[r2SCAN+D3(BJ)-ATM] Ca6SeTe3S2 (space group C2, #5): E_form = -2.2 eV per atom
[DFT (PBEsol)] PbZnCu2Se4 (space group I-42m, #121): E_form = -0.3 eV per atom
[DFT (r2SCAN)] MgPb4TeSe4 (space group I4/m, #87): E_form = -0.8 eV per atom
[SG4] GeTe (space group Cmcm) (remark: doubtful: it includes the strain energy of another functional's geometry): E_form = 0.0 eV per atom [measured: GeTe (R3m): formation enthalpy = -49.6 kJ/mol (at 298 K)]
[r2SCAN+D3(BJ)] Hf3S5Te (space group R3, #146): E_form = -1.7 eV per atom
[r2SCAN+SOC] Al3InBN5 (space group R3m, #160) (remark: doubtful: it includes the strain energy of another functional's geometry): E_form = -0.9 eV per atom
[r2SCAN+D3(BJ)+SOC] PdTiGe (space group P63/mmc, #194): E_form = -0.6 eV per atom
[DFT-LDA] AgCuTi4Zr6 (space group I4/mmm, #139) (remark: doubtful: it includes the strain energy of another functional's geometry): E_form = 0.0 eV per atom